First-principles data

| formula | space group | lab value | theory | remark | result |
|---|---|---|---|---|---|
| Li(H2SeO3)(HSeO3) | Pc | - | MS2 | - | lattice constant a 5.481 Å; length of lattice vector b 8.073 Å; lattice constant c 7.165 Å; unit-cell angle β 123.10 degrees |
| YbKSiS4 | P21 | a = 6.316, b = 6.557, c = 8.571 Å (single crystal, 298 K, single-crystal X-ray diffraction, on the paper's own axes) | revTPSS | - | lattice constant a 6.402 Å; length of lattice vector b 6.604 Å; lattice constant c 8.652 Å; unit-cell angle β 107.16 degrees |
| 1T-CrTe2 | - | a = 3.796, c = 6.026 Å (1.6 K, neutron powder diffraction) | GGA-PBE | - | lattice constant a 3.830 Å; lattice constant c 6.210 Å |
| lacunar spinel V4GaS8 | F-43m | a = 9.661 Å (diffraction) | HSE06+D3 | - | lattice constant a 9.650 Å |
| CrF2 | P21/c | a = 3.505 Å (diffraction cell quoted from ICSD 31827, on the paper's own axes) | vdW-DF3-opt2 | - | lattice constant a 3.604 Å; length of lattice vector b 4.643 Å; lattice constant c 5.488 Å; unit-cell angle β 121.11 degrees |
| Heusler Rh2CuSn | Fm-3m | a = 6.146 Å (L21 Heusler, powder, 298 K) | r2SCAN+rVV10 | - | lattice constant a 6.131 Å |
| KB3O5 | P21/c | - | BEEF-vdW | - | lattice constant a 9.497 Å; length of lattice vector b 6.734 Å; lattice constant c 21.344 Å; unit-cell angle β 94.35 degrees |
| CrS | C2/c | - | r2SCAN+D3 | D3 may have made this false | lattice constant a 3.745 Å; length of lattice vector b 5.857 Å; lattice constant c 6.006 Å; unit-cell angle β 99.75 degrees |
| NaBa2Cu3S5 | C2/m | - | r²SCAN | - | lattice constant a 16.522 Å; length of lattice vector b 5.526 Å; lattice constant c 10.400 Å; unit-cell angle β 98.46 degrees |
| α-Ta2SrO6 | - | a = 11.013, b = 7.632, c = 5.621 Å (diffraction, on the paper's own axes) | r2SCAN+D4 | - | lattice constant a 11.021 Å; length of lattice vector b 7.624 Å; lattice constant c 5.612 Å |
| KAl3(SO4)2(OH)6 | R-3m | a = 6.98 Å (alunite, typical value, approximate) | RPBE | - | lattice constant a 7.161 Å; lattice constant c 18.716 Å |
| B2 AlCo | - | a = 2.86 Å | MS2 | - | lattice constant a 2.837 Å |
| paratellurite (TeO2) | - | a = 4.811, c = 7.613 Å (powder X-ray diffraction) | HSE | - | lattice constant a 4.886 Å; lattice constant c 7.719 Å |
| TmPt3 | Pm-3m | a = 4.042 Å (ordered Cu3Au type) | r2SCAN+D4 | - | lattice constant a 4.044 Å |
| Tl2CdSnSe4 | I-42m | a = 8.049, c = 6.857 Å (polycrystal, powder X-ray diffraction) | GGA-PBE | - | lattice constant a 8.261 Å; lattice constant c 6.994 Å |
| half-Heusler NiDySb | - | a = 6.298 Å (MgAgAs type (half-Heusler)) | AM05 | - | lattice constant a 6.253 Å |